* Ta2B [P-3m1], treated as non-magnetic: r2SCAN volume 14.5 Å³ per atom; vs lab value: Ta2B (I4/mcm): volume = 13.56 Å³/atom (diffraction)
* SnMo2O8 (010) [P2/c]: r2SCAN ionization energy 9.03 eV
* Ba16Mn7SnO32 [C2/m]: r2SCAN+U bulk modulus 106 GPa
* orthorhombic GdCrO3: HSE06 calculated least direct gap 4.48 eV; vs lab value: band gap = 3.21 eV (powder, UV-Vis diffuse reflectance)